When Zr6GaBi2 (P-62m) is calculated with PET-OMat-S (machine-learned potential), the polycrystalline shear modulus in the Voigt-Reuss-Hill approximation is 48.21 GPa, the modulus of elasticity (Hill average) is 124.5 GPa, the elastic tensor component C11 is 172.2 GPa, the elastic tensor component C12 is 76.25 GPa, the elastic tensor component C13 is 70.18 GPa and the elastic tensor component C33 is 129.6 GPa. We ran WC on TiVO4 (No. 20) and found that its total magnetic moment per atom is 0.16 μB per atom. When Sc4SbTeS3 (No. 8) is calculated with SG4, the density of states within about 0.4 eV of the Fermi energy is 0.333 states/eV per atom. We ran MS-PBEl on CaNiN (P42/mmc) and found that its density of states within about 0.4 eV of the Fermi energy is 0.469 states/eV per atom. When N at the O position (2-fold site) in TiO2 (No. 87) (1/24 substitution) is calculated with DD-PBE0, the calculated widest band gap in the vicinity of the Fermi level is 2.184 eV, the calculated HOMO-LUMO energy gap ΔEHL is 2.184 eV, the total magnetic moment per cell is 1 μB and the largest on-site spin moment is 0.589 μB. When TiO2 (TiO2(B)) is measured, the band gap is 3.0 eV (n-type). When Hf substituting for Y in KYSiS4 (P21) (1 in 4) is calculated with r2SCAN, the total magnetic moment per cell is 1 μB and the largest on-site spin moment is 0.482 μB. When α-YSF(100) surface (No. 129) (3.7 Å thick film) is calculated with PBEsol, the EA is 3.33 eV. We ran HSE06 on a neutral Ga-on-Te antisite in Ga2STe2 (Imm2) (35-atom cell, from the pure elements) (remark: doubtful: it includes the strain energy of another functional's geometry) and found that its energy of formation is 2.26 eV. We ran LDA on the (110) surface of PdAuSn (I4mm) (7.5 Å film) (remark: doubtful) and found that its WF is 4.84 eV. When a neutral Ga-on-P antisite in Ga4PAsSb2 (Pmm2) (32-atom cell) is calculated with HSE06, the calculated HOMO-LUMO energy gap ΔEHL is 0.000 eV and the largest on-site spin moment is 0.000 μB. We ran PBEsol on ScAgTiSeS3 (No. 12) and found that its ΔE_mix vs. Imma ScAgTiS4 and Imma ScAgTiSe4 is 8.318 meV atom⁻¹. We ran r2SCAN on Co3RhCu4Al8 (No. 44) and found that its mean Co–neighbor distance (14 nearest neighbors) is 2.690 Å. When a neutral Te vacancy defect in a sheet of SnTeS4 (36 atoms/cell) is calculated with r2SCAN, the ionization potential (IP) is 6.28 eV. When Pd at the Ag position (next to 8 Ag and 4 Al) in Ag3Al (No. 15) (1/24 substitution) is calculated with MACE-MPA-0 (machine-learned potential), the substitution energy is -0.92 eV. We ran HISS+SOC on CsBr2(110) surface (No. 139) (13.8 Å thick film) and found that its ionization potential (IP) is 6.54 eV. We ran r2SCAN+rVV10 on La2Ti2O7 (C2/m) and found that its volume is 16.3 Å³/atom. Experimentally, La2Ti2O7 (P21) has a volume of 12.65 Å³/atom (diffraction). We ran r2SCAN+SOC on AuAsTe4(010) surface (No. 12) (6.3 Å thick film) and found that its ionization potential (IP) is 5.05 eV. When a nanosheet of ordered ReS1.5Se0.5 (No. 2) (thickness 1 layer) is calculated with HSE06+D3(BJ), the ionization potential (IP) is 6.17 eV. We ran LDA on a neutral native Al interstitial in ordered In0.25Ga0.25Al0.5P (No. 25) (64-atom supercell, referenced to the pure elements) (remark: doubtful: it includes the strain energy of another functional's geometry) and found that its energy of formation is 2.25 eV. When UWB4 (No. 65) is calculated with HSE06 (remark: doubtful: it includes the strain energy of another functional's geometry), the ΔHf is -0.63 eV atom⁻¹. We ran SOGGA11-X on ordered Mg0.5Hg0.25Zn0.25Te (No. 6) and found that its calculated widest band gap in the vicinity of the Fermi level is 3.154 eV and its calculated HOMO-LUMO energy gap ΔEHL is 3.154 eV. When Co2Ag2Cu (No. 12) is calculated with r2SCAN, the density of states within about 0.2 eV of the Fermi energy is 0.476 states/eV per atom, the spin polarization near the Fermi level is -47.21 % and the largest on-site spin moment is 1.997 μB. When Gd2ZrO5(001) surface (No. 63) (10.9 Å thick film) is calculated with r2SCAN, the ionization potential (IP) is 4.15 eV. We ran AM05 on Sn substituting for As (site 1 of 2) in In2Al2PAs3 (Amm2) (1 in 12) (remark: doubtful: it includes the strain energy of another functional's geometry) and found that its substitution energy is 1.88 eV. When Zr4TaNb4V3N4 (No. 107) is calculated with r2SCAN, the calculated band-gap energy is 0.00 eV. When the neutral N interstitial in Mg4La2PdAu (No. 38) (32 atoms/cell) is calculated with HSE06, the density of states within about 0.4 eV of the Fermi energy is 0.471 states/eV per atom. We ran r2SCAN on WFe5Al4(101) surface (No. 123) (11.3 Å thick film) and found that its total magnetic moment per atom is 0.57 μB per atom. When YCu4 (No. 139) is calculated with r2SCAN, the density of states within about 0.4 eV of the Fermi energy is 0.427 states/eV per atom. When Pb at the Sn position (next to 4 S and 2 Se) in a sheet of HfSn2S3Se3 (Pb doping level: 25%) is calculated with HISS, the ionization potential (IP) is 6.99 eV. When W2Mo2Co(010) surface (No. 8) (4.7 Å thick film) is calculated with HISS, the WF is 3.74 eV. When SrMg5Te5Se (No. 8) is calculated with PET-OMAD-S+D3(BJ) (machine-learned potential), the polycrystalline transverse sound velocity is 2.484 km s⁻¹ and the Debye temperature (elastic) is 280.3 K. When a neutral P vacancy (site 2 of 3) in In8P3As5 (R3m) (48-atom cell) is calculated with r2SCAN+D4 (remark: doubtful), the total magnetic moment per cell is 0.333 μB and the largest on-site spin moment is 0.037 μB.